{"formula": "CoPtIr2Si4", "sg": "Pm", "xc": "vdW-DF-cx", "electronic density of states near the Fermi level (within about 0.2 eV) [states/eV per atom]": 0.251}
{"formula": "C3H6NSb", "sg": "C2/c", "case": "under an applied pressure of 4 GPa", "xc": "rVV10", "remark": "without LO-TO splitting", "top zone-centre optical mode [1/cm]": 3128}
{"formula": "Ti3Cu5", "sg": "P4/mmm", "xc": "EAM (force field)", "remark": "doubtful: it relaxed to a cell whose proportions differ from the given one's by over 8%", "c44 [GPa]": 79.92, "VRH Poisson's ratio": 0.371}
{"formula": "Bi2YInO6", "sg": "Pc", "case": "(001) plane strained biaxially by -1.2%", "xc": "DFT-r2SCAN", "cell volume per atom [Å³/atom]": 14.7}
{"formula": "Fr3HBr2", "sg": "P-3m1", "xc": "r2SCAN+SOC", "theoretical band gap [eV]": 2.97}
{"formula": "C10H6Ga2F4N4", "sg": "C2/m", "xc": "r2SCAN+rVV10", "cell volume per atom [Å³/atom]": 11.5}
{"formula": "Sc4ZrFe5", "sg": "P4/mmm", "case": "under an applied pressure of 4 GPa", "xc": "CHGNet 0.3.0 (machine-learned potential)", "cell volume per atom [Å³/atom]": 14.7}
{"formula": "β-MoSi2", "measured": "MoSi2 (I4/mmm): volume = 13.42 Å³/atom (diffraction)", "xc": "DFT-PBEsol", "cell volume per atom [Å³/atom]": 13.2}
{"formula": "BaAlCuS3", "sg": "Cmcm", "xc": "DFT-r2SCAN", "theoretical direct gap Eg,dir [eV]": 1.099}
{"formula": "As2Se3", "case": "ultrathin sheet, biaxially strained in plane by +1.2%", "xc": "GLLB-SC", "theoretical direct gap Eg,dir [eV]": 1.360}
{"formula": "Sr2Rh4NiP3", "sg": "P-4m2", "case": "(100)-plane biaxial strain: +2%, cell clamped out of plane", "xc": "SevenNet-0 (machine-learned potential)", "total energy per atom referenced to zero strain [meV/atom]": 11.01, "average of the two in-plane principal stresses (tension taken as positive) [GPa]": 4.891}
{"formula": "Zn6Te5Se", "sg": "C2/m", "xc": "DFT-r2SCAN", "enthalpy of formation [eV per atom]": -0.27}
{"formula": "Mn3WO6", "sg": "R-3", "measured": "Mn3WO6 (Ni3TeO6-type, R3): ordered moment = 4.2 μB (for Mn, 5 K, neutron powder diffraction)", "xc": "DFT-PBEsol", "remark": "not the ground state", "hole effective mass (harmonic mean over directions) [m₀]": 1.960, "max. atomic spin moment ms [Bohr magnetons]": 4.363}
{"formula": "C28H24N2O4Se4", "sg": "P-1", "xc": "AK13", "remark": "doubtful", "hole effective mass (harmonic mean over directions) [m₀]": 7.484}
{"formula": "C16H48Ge4Tl2P2", "sg": "P-1", "xc": "SOGGA", "remark": "doubtful", "hole effective mass (harmonic mean over directions) [m₀]": 8.651}
{"formula": "RhNi7", "sg": "Fm-3m", "case": "(001) plane strained biaxially by -2.4%", "xc": "DFT (LDA)", "theoretical band gap [eV]": 0.00}
{"formula": "InSbTe2", "sg": "C2/m", "case": "under an applied pressure of 1 GPa", "xc": "MS-PBEl", "cell volume per atom [Å³/atom]": 36.3}
{"formula": "Kr", "sg": "Fm-3m", "xc": "rVV10", "cell volume per atom [Å³/atom]": 42.3}
{"formula": "Ti5Ge3C", "sg": "P6_3/mcm", "xc": "MACE-MPA-0 (machine-learned potential)", "cell volume per atom [Å³/atom]": 14.5}
{"formula": "Mg2SiS4", "sg": "P-3m1", "xc": "DFT-HSE06", "theoretical direct gap Eg,dir [eV]": 3.360}
{"formula": "C3H20N4O10", "sg": "Fmm2", "xc": "rVV10", "theoretical direct gap Eg,dir [eV]": 4.468}
{"formula": "Cd4HgZnSe6", "sg": "P3m1", "xc": "DFT-r2SCAN", "c33 [GPa]": 91.35, "c44 [GPa]": 13.33, "VRH Poisson's ratio": 0.365, "polycrystalline P-wave velocity [km s⁻¹]": 3.532, "polycrystalline transverse sound velocity [km s⁻¹]": 1.627, "ΘD (elastic) [K]": 179.9}
{"formula": "Ni5Cu2Sn", "sg": "I4/mmm", "xc": "DFT-PBEsol", "c33 [GPa]": 230.3, "c44 [GPa]": 122.0, "VRH Poisson's ratio": 0.332, "polycrystalline P-wave velocity [km s⁻¹]": 5.514, "polycrystalline transverse sound velocity [km s⁻¹]": 2.766, "ΘD (elastic) [K]": 407.9}
{"formula": "NiHf", "sg": "Pm-3m", "case": "cell parameters taken from NiTi", "xc": "DFT-PBEsol", "net magnetic moment μ [μ_B/atom]": 0.00}
{"formula": "Sc2In3YSb6", "sg": "P3m1", "xc": "DFT-HSE06", "theoretical band gap [eV]": 0.00}
{"formula": "Pb2ScBiO6", "sg": "Fm-3m", "case": "cell parameters taken from Pb2ScNbO6", "xc": "DFT-HSE06", "electron effective mass m* [m₀]": 0.33}
{"formula": "GeP", "sg": "R-3m", "measured": "GeP (C2/m): band gap = 0.9 eV", "xc": "HSE06+D3(BJ)", "remark": "doubtful", "theoretical direct gap Eg,dir [eV]": 1.561}
{"formula": "Zn2CdHg2Se2Te3", "sg": "P1", "case": "P1 order with 59% unlike pairs", "xc": "DFT-PBEsol", "enthalpy of formation [eV per atom]": -0.35}
{"formula": "LiTiPtGa", "sg": "F-43m", "case": "cell parameters taken from LiZrPtGa", "xc": "HSE06+BSE", "median optical transition energy [eV]": 2.622}
{"formula": "Li4MnPd5", "sg": "P4/mmm", "xc": "MS-B86bl", "remark": "not the ground state", "DOS spin polarization near EF [%]": -5.66, "max. atomic spin moment ms [Bohr magnetons]": 4.083}
{"formula": "HfMnRhFe", "sg": "F-43m", "xc": "DFT-PBEsol", "enthalpy of formation [eV per atom]": -0.29}
{"formula": "CClN", "sg": "I4mm", "measured": "CClN (Pmmn): volume = 21.63 Å³/atom (diffraction)", "xc": "PET-OMat-S+D3(BJ) (machine-learned potential)", "cell volume per atom [Å³/atom]": 25.4}